Simulation summary

AsOF in P31
functional: r2SCAN
formation energy: -1.7 eV/atom

α-molybdic anhydride in Pnma
functional: r²SCAN+D4
volume: 13 Å3/atom
measured: volume 12.69 Å³/atom (diffraction)